DFT results

At the PET-MAD-S 1.6 (machine-learned potential) level, Rh2Pd [I4/mmm, No. 139] shows an atomic volume of 14.2 Å^3/atom.
According to vdW-DF2, Sn2PtSe6 [P-31m] has an atomic volume of 28.5 Å^3/atom.
According to DFT-r2SCAN, Pb2CGe [R3m, No. 160] has an atomic volume of 25.2 Å^3/atom.
According to PET-OMat-S (machine-learned potential), Zr6N [P-31m, No. 162] has an atomic volume of 20.7 Å^3/atom.
At the PET-OMat-S (machine-learned potential) level, ordered In0.25Al0.75As0.75P0.25 [Pm, No. 6] shows an atomic volume of 24.1 Å^3/atom.
According to rSCAN, YAgTe2 [P-421m, No. 113] has an atomic volume of 29.9 Å^3/atom.
At the DFT-r2SCAN level, ZrSeS [Imma, No. 74] shows an atomic volume of 25.2 Å^3/atom.
At the r²SCAN+D3(BJ) level, HfSTe [Pm, No. 6] shows an atomic volume of 27.0 Å^3/atom.
According to PET-MAD-S 1.6+D3(BJ) (machine-learned potential), Sn2PtS5Se [Cm, No. 8] has an atomic volume of 21.9 Å^3/atom.
According to DFT-PBEsol, CsAgCdTe2 [I-4m2] has an atomic volume of 32.3 Å^3/atom.
At the DFT-PBEsol level, V3Ag4 [Fmmm, No. 69] (remark: doubtful: the cells may differ in a second way, such as a distortion that only some of them made, so their differences needn't come from the stated change) shows an atomic volume of 15.2 Å^3/atom.
At the DFT-PBEsol level, ordered Al0.4Ga0.6P [Imm2, No. 44] shows an atomic volume of 20.3 Å^3/atom.
According to DFT-PBEsol, Mg3La2YZn6In3 [F222, No. 22] has an atomic volume of 21.4 Å^3/atom.
According to DFT-HSE06, ordered Cd0.6Zn0.4Se0.6S0.4 [Cm, No. 8] has an atomic volume of 25.1 Å^3/atom.
At the DFT-PBEsol level, W7Mo5 [C2/m] shows an atomic volume of 15.5 Å^3/atom.
According to DFT-HSE06, Sc3ZrO [Cm] has an atomic volume of 19.3 Å^3/atom.
At the rev-vdW-DF2 level, ordered Al0.125In0.125Ga0.75Te0.75Se0.25 [Cm, No. 8] shows an atomic volume of 30.0 Å^3/atom.
At the DFT-PBEsol level, Nb2FeNiSn2 [I-42d, No. 122] shows an atomic volume of 17.3 Å^3/atom.
According to PET-OMat-S (machine-learned potential), ordered Ag2Te0.5Se0.5S2 [Cm, No. 8] has an atomic volume of 20.3 Å^3/atom.
At the r²SCAN+D3(BJ) level, Mg3MoN4 [C2/m, No. 12] shows an atomic volume of 12.0 Å^3/atom.
At the PET-OMat-S (machine-learned potential) level, BaLa4 [I4/mmm] shows an atomic volume of 40.5 Å^3/atom.
According to PET-OMat-S (machine-learned potential), La2RuRhGe4 [Pm] has an atomic volume of 20.8 Å^3/atom.
According to optPBE-vdW, Ta6OsRu [C2/m, No. 12] has an atomic volume of 17.1 Å^3/atom.
According to PET-OMat-S (machine-learned potential), UMoC2 [Pnma, No. 62] has an atomic volume of 12.5 Å^3/atom. As measured, UMoC2 (Pnma) has a volume of 12.54 Å³/atom (diffraction).